Simulation summary

## tetragonal AgGaSnSe4 (I-4)
DFT-HSE06 results
calculated band gap: 1.86 eV
measured: AgGaSnSe4 (tetragonal): band gap 1.7 eV

## monoclinic Ag24Sb7AsS32 (Cm)
r2SCANh results
calculated band gap: 1.25 eV

## Li3LuCl6 (C2)
DD-r2SCANH with spin-orbit coupling results
calculated band gap: 8.71 eV

## spinel CdGa2O4 (Fd-3m)
DFT-HSE06 results
calculated band gap: 3.38 eV
measured: band gap 3.5 eV (powder, diffuse reflectance)

## rock-salt PbTe (Fm-3m)
G0W0 with spin-orbit coupling results
calculated band gap: 0.31 eV
measured: band gap 0.31 eV (rock salt, 300 K)

## Sr3Al2As4 (C2/c)
HSE06 with spin-orbit coupling results
calculated band gap: 1.74 eV

## Rb2TeCl4 (P4/mmm)
HSE06 with spin-orbit coupling results
calculated band gap: 2.40 eV

## rhombohedral Li2TcCl6 (R-3)
DFT-HSE06 results
calculated band gap: 3.19 eV

## triclinic BiTiNbO6 (P1)
DFT-HSE06 results
calculated band gap: 3.69 eV

## AgZn2AlSe4 (I-4)
DD-RSH-CAM with spin-orbit coupling results
calculated band gap: 2.56 eV

## Ti4Co4Ge7 (I4/mmm)
DFT-r2SCAN results
calculated band gap: 0.00 eV

## CaPd4Ge2 (P42/mnm)
DFT-r2SCAN results
calculated band gap: 0.00 eV

## orthorhombic BaAu2SiSe4 (C222_1)
DFT-HSE06 results
calculated band gap: 1.60 eV

## rhombohedral Ba24Sr7ZnO32 (R3m)
r2SCAN0 results
calculated band gap: 4.55 eV

## monoclinic VFe15P64 (C2)
DFT-HSE06 results
calculated band gap: 1.59 eV

## cubic RuTeSe (P2_13)
DFT-r2SCAN results
calculated band gap: 0.56 eV